1. GaB3SbAs3 (Ima2), Cm order with 42% unlike pairs: DFT (PBEsol) atomic volume 17.0 Å³/atom
2. monoclinic RuIrCo2 (C2/m, No. 12), -0.8% axial strain in the [010] direction: PET-OMat-S (machine-learned potential) atomic volume 12.6 Å³/atom
3. tetragonal CuFe2Co2Ni7 (P-4m2, No. 115): DFT (PBEsol) atomic volume 10.6 Å³/atom
4. monoclinic InTe (C2/m, No. 12): DFT (LDA) atomic volume 30.1 Å³/atom; vs experiment: InTe (Fm-3m): volume = 29.22 Å³/atom (diffraction)
5. orthorhombic CuInSnO4 (Pmc21, No. 26), at p = 2.5 GPa: DFT (r2SCAN) atomic volume 11.8 Å³/atom
6. orthorhombic SnSi2Ge3 (C222, No. 21), (001) in-plane biaxial strain of -1%: PET-OMat-S (machine-learned potential) atomic volume 24.0 Å³/atom
7. tetragonal HfO2 (P42/nmc, No. 137), (110) in-plane biaxial strain of +3%: DFT (PBE) atomic volume 11.8 Å³/atom; vs experiment: unstrained HfO2 (P21/c): volume = 11.53 Å³/atom (diffraction)
8. Ge (Cmcm): DFT (PBE) atomic volume 25.8 Å³/atom; vs experiment: Ge (Fd-3m): volume = 22.64 Å³/atom (298 K, diffraction)
9. WSO6 (P4mm): SevenNet-0 (machine-learned potential) atomic volume 12.8 Å³/atom
10. rhombohedral Ag4AsF (R-3m, No. 166): DFT (PBE) atomic volume 18.1 Å³/atom
11. Cd3ZnSe4 (Cm): DFT (PBEsol) atomic volume 26.7 Å³/atom
12. orthorhombic SrZrO3 (Amm2, No. 38): SevenNet-l3i5 (machine-learned potential) atomic volume 14.9 Å³/atom; vs experiment: SrZrO3 (Pnma): volume = 13.79 Å³/atom (diffraction)
13. monoclinic NiPt3Si4 (Pm, No. 6), (001) in-plane biaxial strain of -1.2%: MACE-MPA-0 (machine-learned potential) atomic volume 14.3 Å³/atom
14. hexagonal NbWS4 (P-6m2, No. 187), (0001) in-plane biaxial strain of -0.5%: PBE+D3(BJ) atomic volume 17.9 Å³/atom
15. monoclinic SnSi11 (Cm, No. 8): DFT (PBE) atomic volume 23.3 Å³/atom
16. trigonal NaLiSO (P3m1, No. 156): PET-OMAD-S (machine-learned potential) atomic volume 16.2 Å³/atom
17. cubic Cs2SeBr6 (Fm-3m, No. 225), (001) in-plane biaxial strain of +1%: DFT (PBEsol) atomic volume 34.2 Å³/atom
18. cubic VFe2Be (Fm-3m, No. 225): TPSS atomic volume 10.1 Å³/atom
19. tetragonal TlGaSe2 (I4/mcm, No. 140): DFT (PBEsol) atomic volume 25.3 Å³/atom; vs experiment: volume = 26.01 Å³/atom (diffraction)
20. cubic CdTe: DFT (PBE) atomic volume 36.3 Å³/atom; vs experiment: volume = 34.01 Å³/atom (diffraction)
21. rhombohedral Pb2SeTe (R-3m, No. 166): DFT (r2SCAN) atomic volume 32.1 Å³/atom
22. YSc2InN4 (C2/m): DFT (PBEsol) atomic volume 12.3 Å³/atom
23. bcc In: SevenNet-0 (machine-learned potential) atomic volume 27.8 Å³/atom; vs experiment: In (I4/mmm): volume = 25.49 Å³/atom (diffraction)
24. rhombohedral WMo (R3, No. 146), (10-10) in-plane biaxial strain of -2.4%: EAM (force field) atomic volume 16.1 Å³/atom